Calculated properties

When a 2D slab of SnBiSbTe₄ is calculated with r²SCAN (remark: doubtful), the VBM depth below vacuum is 5.17 eV.

We ran PBEsol on a (112̄0)-oriented surface of MgZnO₂ in No. 160 (4.9 Å thick) and found that its VBM depth below vacuum is 5.50 eV.

When a 2D slab of SnGeS₂ in No. 11 (layer count 2) is calculated with HSE06@PBE, the VBM depth below vacuum is 4.92 eV.

Experimentally, SnS2 (P-3m1) has an ionisation energy of 6.54 eV. When a 2D slab of 4H-tin disulfide in No. 186 (layer count 3) is calculated with PBE+D3(BJ), the VBM depth below vacuum is 6.66 eV.

In the lab, Bi2Te3 (R-3m) shows an ionisation energy of 5.3 eV (photoemission threshold). We ran optB86b-vdW on a 2D slab of bismuth telluride in No. 166 (layer count 3) and found that its VBM depth below vacuum is 5.06 eV.

When a 2D slab of Sn₄S₅Se₃ in No. 6 (layer count 2) is calculated with PBE+D3(BJ) (remark: doubtful), the VBM depth below vacuum is 6.05 eV.

When a 2D slab of WMoO₄ in No. 8 (layer count 5) is calculated with r2SCAN+D3(BJ), the VBM depth below vacuum is 6.43 eV.

When a (112̄0)-oriented surface of Zn₂SSe in No. 156 (5.9 Å thick) is calculated with RPBE, the VBM depth below vacuum is 5.99 eV.

We ran PBEsol+D3 on a (112̄0)-oriented surface of InGaAlAs₃ in No. 156 (8.2 Å thick) and found that its VBM depth below vacuum is 5.13 eV.

When a (100)-oriented surface of Ruddlesden–Popper KLaTiO₄ (9.5 Å thick) is calculated with LDA, the VBM depth below vacuum is 4.76 eV.

In the lab, Sn3N4 (Fd-3m) shows an ionisation energy of 5.9 eV (film). We ran PBE+D3(BJ) on the (0001) surface of beta-Sn3N4 in P63/m (5.2 Å film) and found that its VBM depth below vacuum is 5.59 eV.

We ran LDA on a 2D slab of WMoSSe₃ in No. 8 (layer count 2) (remark: doubtful) and found that its VBM depth below vacuum is 5.51 eV.